Simulation summary

Crystal	Symmetry	System	observed	Theory	Result
tetragonal RbCo2Se2	I4/mmm	-	-	MACE-MPA-0 (machine-learned potential)	C44 17.78 GPa; VRH Poisson's ratio 0.249; isotropic aggregate VP 3.191 km s⁻¹; polycrystalline transverse sound velocity 1.843 km s⁻¹; Debye temperature from elastic constants 219.2 K
tetragonal Sc3Ru2Au	P4/mmm	neutral C interstitial, 24 atoms per supercell	-	r2SCAN+SOC	electronic density of states near the Fermi level (within about 0.4 eV) 0.400 states/eV per atom
monoclinic Hg2Zn2S3Te	Pm	Al substituting for Zn (site 2 of 4), 1/8 substitution	-	GGA-PBEsol	substitutional energy 0.0 eV
rhombohedral Sb2SSe2	R3m	2D sheet, layer number N = 1	-	TASK	electron effective mass 0.17 m_0
NiAs-type NbS	-	Cl substituting for S, 1/18 substitution	-	GGA-PBEsol	electronic density of states near the Fermi level (within about 0.4 eV) 0.622 states/eV per atom
tetragonal Rb2Cu2TiS4	P42/mcm	-	optical gap 2.19 eV (at an unstated temperature, from optical measurements)	CAM-B3LYP	calculated maximum gap around the Fermi energy 5.367 eV; calculated E_LUMO − E_HOMO 5.367 eV
hexagonal ScPdGa	P-62m	-	-	r²SCAN	atomic volume 17 Å³/atom
tetragonal LaScTiIr2	I-4m2	Hf substituting for Sc, 1/5 substitution	-	GGA-PBEsol	substitutional energy 0.0 eV
LiCl2	P-1	(100) surface, 14.0 Å film	-	HISS	calculated band gap 5.1 eV
hexagonal MoRuGe(11-20) surface	P-6m2	4.2 Å thick film	-	PBEsol+DMFT	calculated band gap 0.0 eV
monoclinic Nb2Te3(0 1 0) surface	C2/m	7.3 Å thick film	-	GGA-PBEsol	surface energy 0.9 J/m2
trigonal ScTlGeBr6(11-20) surface	P312	7.0 Å thick film	-	HSE	calculated minimum vertical band gap 4.046 eV